DFT results

Crystal	Symmetry	Case	Theory	Remark	Result	experiment
CdBaOS	-	film, in (11$\bar{2}$0) orientation,, ca. 8 Å thick, in the ordered crystal's own setting	HSE	-	computed smallest direct gap 3.231 eV	-
beryllium oxide	P6$_3$/m	(0001)-oriented surface, 4.1 Å thick film	HSE	-	computed smallest direct gap 6.958 eV	bulk BeO (P63mc): band gap = 10.6 eV
YWN3	C2/m	(010) surface, 3.6 Å film	HSE	-	computed smallest direct gap 1.970 eV	-
aluminum nitride	P4$_2$/mnm	-	HSE12s	-	computed smallest direct gap 5.423 eV	AlN (F-43m): smallest direct gap = 5.93 eV (film, spectroscopic ellipsometry)
HgKS	C2/m	(001)-oriented surface, 14.2 Å thick film	optB88-vdW	-	computed smallest direct gap 1.177 eV	-
dicalcium silicate	C2/c	(001)-oriented surface, 5.9 Å thick film	HSE	-	computed smallest direct gap 5.342 eV	-
HfNAt	Pmmn	sheet, 1 layer	sX-LDA	-	computed smallest direct gap 1.602 eV	-
Mg2AgGaS4	I-42m	(100) surface, 8.5 Å film	HSE	-	computed smallest direct gap 2.705 eV	-
Ca3Ag2F8	P2/m	-	HSE	-	computed smallest direct gap 4.454 eV	-
MgBaS$_2$	-	film, in (001) orientation,, film thickness ~9 Å, plane indexed on the ordered lattice, Pb replacing the outermost Ba atoms	DFT-LDA	-	computed smallest direct gap 1.713 eV	-
MgCa$_2$Se$_3$	Immm	(100)-oriented surface, 6.1 Å thick film	HSE	-	computed smallest direct gap 1.184 eV	-
Pb$_4$O$_2$SBr$_2$	C2/m	-	rVV10	-	computed smallest direct gap 1.618 eV	-
Ruddlesden-Popper ZrBa$_2$O$_4$	-	(100)-oriented surface, 4.2 Å thick film	HSE	-	computed smallest direct gap 3.863 eV	-
Fr$_5$HF$_4$	I4/m	(110)-oriented surface, 13.7 Å thick film	HSE12+SOC	-	computed smallest direct gap 3.837 eV	-
gallium antimonide	R$\bar{3}$m	(11$\bar{2}$0)-oriented surface, 8.7 Å thick film	GGA-PBEsol	-	computed smallest direct gap 0.724 eV	bulk GaSb (F-43m): band gap = 0.73 eV (298 K)
CuI$_2$Br	P2$_1$/m	-	HSE	-	computed smallest direct gap 1.746 eV; hole mass (harmonic mean over directions) 1.323 m_e	-
CdAg$_2$SiSeTe$_3$	Cm	(010)-oriented surface, 8.8 Å thick film	HSE	-	computed smallest direct gap 1.641 eV	-
MgCaS$_2$	Cmcm	(001)-oriented surface, 10.9 Å thick film	HSE	-	computed smallest direct gap 4.270 eV	-
zinc tetracyanoborate	P$\bar{3}$m1	2D sheet, 1L nanosheet	HSE06+D3	-	computed smallest direct gap 6.910 eV	-
B-type lutetium oxide	-	(100)-oriented surface, 4.5 Å thick film	HSE	-	computed smallest direct gap 4.119 eV	bulk Lu2O3 (Ia-3): band gap = 5.5 eV (optical edge)
In$_3$AsS$_3$	Cm	(010)-oriented surface, 8.1 Å thick film	r2SCAN+rVV10	-	computed smallest direct gap 1.821 eV	-
In2Ga2N3As	P3m1	(11-20) surface, 7.1 Å film	HSE	-	computed smallest direct gap 1.049 eV	-
rhombohedral FrICl2 (10-10)	R-3m, #166	d_slab = 10.9 Å	HSE	-	computed smallest direct gap 3.475 eV	-
aluminum arsenate	P2$_1$	(100)-oriented surface, 8.9 Å thick film	HSE	doubtful: a missing or small moment may come from starting with too little spin, or none	computed smallest direct gap 0.215 eV	-
Pb$_3$Mg$_2$S$_3$Se$_2$	R3m	(11$\bar{2}$0)-oriented surface, 6.0 Å thick film	HISS+SOC	-	computed smallest direct gap 0.645 eV	-
SnTa$_2$O$_6$	C2/m	(010)-oriented surface, 7.7 Å thick film	HSE	-	computed smallest direct gap 3.680 eV	-
SbAsO$_3$	P2$_1$/c	2D sheet, number of layers: 3	HISS	-	computed smallest direct gap 5.407 eV	-
ordered In$_{0.8}$Al$_{0.2}$P$_{0.6}$Sb$_{0.4}$	I$\bar{4}$m2	-	BEEF-vdW	-	computed smallest direct gap 0.269 eV	-
ScRbGeBr$_6$	P312	(11$\bar{2}$0)-oriented surface, 14.0 Å thick film	HSE	-	computed smallest direct gap 3.857 eV	-
AlB$_2$N$_2$P	I$\bar{4}$m2	(100)-oriented surface, 5.9 Å thick film	HISS	doubtful: the cells may differ in a second way, such as a distortion that only some of them made, so their differences needn't come from the stated change	computed smallest direct gap 2.522 eV	-
ScSbSe3	R3m	sheet, 1 layer	HSE	-	computed smallest direct gap 1.879 eV	-
ordered Mg$_{0.2}$Cd$_{0.6}$Zn$_{0.2}$Te	R3m	-	r²SCAN	-	computed smallest direct gap 1.354 eV	-